{"formula": "CsNaCd2Sb2", "sg": "P-3m1", "case": "(11-20) surface, 9.7 Å film", "xc": "r2SCAN meta-GGA", "computed electronic band gap [eV]": 0.93}
{"formula": "Mg2La3In(110) slab", "sg": "P4/mmm", "case": "11.0 Å thick film", "xc": "r2SCAN+rVV10", "computed electronic band gap [eV]": 0.00}
{"formula": "Cu3Al", "sg": "Immm", "xc": "vdW-DF3-opt2", "computed electronic band gap [eV]": 0.00}
{"formula": "Sr3In4Ga2(010) slab", "sg": "C2/m", "case": "9.7 Å thick film", "xc": "DFT (PBEsol)", "computed electronic band gap [eV]": 0.00}
{"formula": "Ru2RhCo2Al5", "sg": "Pm", "xc": "optB88-vdW", "computed electronic band gap [eV]": 0.00}
{"formula": "BaSr8Ca4(100) slab", "sg": "I4/m", "case": "7.4 Å thick film", "xc": "DFT (PBEsol)", "computed electronic band gap [eV]": 0.00}
{"formula": "ScZrTi2P2(100) slab", "sg": "I4mm", "case": "3.7 Å thick film", "xc": "HSE12s", "computed electronic band gap [eV]": 0.00}
{"formula": "Nb4Pt", "sg": "Fmmm", "case": "(100) surface, 3.4 Å film", "xc": "r2SCAN+SOC", "computed electronic band gap [eV]": 0.00}
{"formula": "NbRh", "sg": "P21/m", "case": "(010) surface, 6.8 Å film", "xc": "HSE06 hybrid DFT", "computed electronic band gap [eV]": 0.00, "lab value": "bulk NbRh (L1_0, P4/mmm): band gap = 0 eV (a metal, no gap)"}
{"formula": "Zn5NiSe8", "sg": "F-43m", "xc": "WC", "computed electronic band gap [eV]": 0.00}
{"formula": "MnAl2Ge", "sg": "Cmcm", "case": "(001) surface, 3.9 Å film", "xc": "PBEsol+SOC", "computed electronic band gap [eV]": 0.00}
{"formula": "TiZrO", "sg": "P3m1", "xc": "HSE06 hybrid DFT", "computed electronic band gap [eV]": 0.00}
{"formula": "LaBi3(100) slab", "sg": "I4/mmm", "case": "11.8 Å thick film", "xc": "r2SCAN meta-GGA", "computed electronic band gap [eV]": 0.00}
{"formula": "orthorhombic perovskite SrSnO3(001) slab", "sg": "Pnma", "case": "8.6 Å thick film", "xc": "HSE06 hybrid DFT", "computed electronic band gap [eV]": 2.85, "lab value": "bulk SrSnO3 (perovskite, Pnma): optical gap = 4.06 eV"}
{"formula": "Pt5Se2S2", "sg": "Pc", "xc": "HSE06 hybrid DFT", "computed electronic band gap [eV]": 0.00}
{"formula": "RbLi2Br3", "sg": "Immm", "xc": "HSE06 hybrid DFT", "computed electronic band gap [eV]": 5.38}
{"formula": "CaNi2Cu4(101) slab", "sg": "I4/mmm", "case": "7.6 Å thick film", "xc": "HSE06 hybrid DFT", "computed electronic band gap [eV]": 0.00}
{"formula": "PtAg2(10-11) slab", "sg": "P-3m1", "case": "11.4 Å thick film", "xc": "HISS", "computed electronic band gap [eV]": 0.00}
{"formula": "hexagonal Gd2O2S", "sg": "P-3m1", "case": "(11-20) surface, 5.7 Å film", "xc": "HSE03", "computed electronic band gap [eV]": 2.65, "lab value": "bulk Gd2O2S (P-3m1): optical gap = 4.6 eV (roughly, at an unstated temperature)"}
{"formula": "PtGaGe(110) slab", "sg": "F-43m", "case": "10.5 Å thick film", "xc": "HSE06 hybrid DFT", "computed electronic band gap [eV]": 0.00}
{"formula": "K4Ag3AuC8", "sg": "Fmmm", "xc": "DD-RSH-CAM", "computed electronic band gap [eV]": 4.93}
{"formula": "MgHg3STe3", "sg": "Amm2", "xc": "HSE06 hybrid DFT", "computed electronic band gap [eV]": 0.35}
{"formula": "CdO(10-11) slab", "sg": "P6_3/mmc", "case": "8.2 Å thick film", "xc": "sX-LDA", "computed electronic band gap [eV]": 1.34, "lab value": "bulk CdO (Fm-3m): optical gap = 2.1 eV (mostly optical data, may exceed electronic gap)"}
{"formula": "Ir3RhCo4", "sg": "R3m", "xc": "DFT (PBEsol)", "computed electronic band gap [eV]": 0.00}
{"formula": "Sc4Hf5ZrCo4", "sg": "P1", "xc": "HSE06 hybrid DFT", "computed electronic band gap [eV]": 0.00}
{"formula": "WReSSe3", "sg": "Pmn2_1", "case": "2D sheet, layer count 1", "xc": "HSE03+SOC", "computed electronic band gap [eV]": 0.00}
{"formula": "Cs2KI3", "sg": "P-3m1", "case": "(11-20) surface, 10.5 Å film", "xc": "r2SCAN+D3(BJ)+SOC", "computed electronic band gap [eV]": 3.97}
{"formula": "TiSi", "sg": "Cmcm", "xc": "HSE12s", "computed electronic band gap [eV]": 0.00, "lab value": "TiSi (Pnma): band gap = 0 eV (metallic, no gap)"}
{"formula": "In4AlAs3Sb2(11-20) slab", "sg": "R3m", "case": "4.4 Å thick film", "xc": "optPBE-vdW", "computed electronic band gap [eV]": 1.39}
{"formula": "In5N2PAs2(11-20) slab", "sg": "R3m", "case": "3.9 Å thick film", "xc": "HSE06 hybrid DFT", "computed electronic band gap [eV]": 2.26}
{"formula": "Ba2CuSi3", "sg": "Fmmm", "xc": "DFT (PBEsol)", "computed electronic band gap [eV]": 0.00}
{"formula": "Rb2NbBr2I4", "sg": "C2/m", "xc": "HSE03", "remark": "doubtful: a missing or small moment may come from starting with too little spin, or none", "computed electronic band gap [eV]": 0.00}